Simulation summary

Crystal	Symmetry	Case	Theory	Remark	Result	experiment
ZnAl2O4 spinel	Fd-3m	+3% biaxial strain in the (001) plane, other dimensions held	HSE06@PBE	-	calculated band gap 5.16 eV	-
51R-SiC	R3m	+1% isotropic strain within the (0001) plane	MACE-MPA-0 (machine-learned potential)	-	energy relative to the unstrained cell 3.740 meV/atom; mean in-plane stress, positive in tension 5.591 GPa	-
Ba3Ti2SnO9	Cmmm	-	GGA-PBE	doubtful	mean electron mass 1.30 electron masses	-
Ga2Al2BP5	R3m	-4.5% uniaxial strain along [11-20]	GGA-PBE	-	mean electron mass 0.25 electron masses	-
InGaAlSb3	Imm2	-	RPBE	doubtful: it includes the strain energy of another functional's geometry	energy of formation -0.15 eV per atom	-
zinc-blende CdS	-	biaxially strained by -1.5% in the (001) plane, cell otherwise fixed	HSE06	-	calculated band gap 1.90 eV	unstrained CdS (F-43m): band gap = 2.5 eV
SnSb2Te4	-	ultrathin sheet, biaxial strain ε∥ = +1.5%	r²SCAN	-	electron affinity 4.44 eV	-
TaWS2Te2	Cm	-	rev-vdW-DF2	-	density of states within about 0.2 eV of the Fermi level 0.695 states/eV per atom	-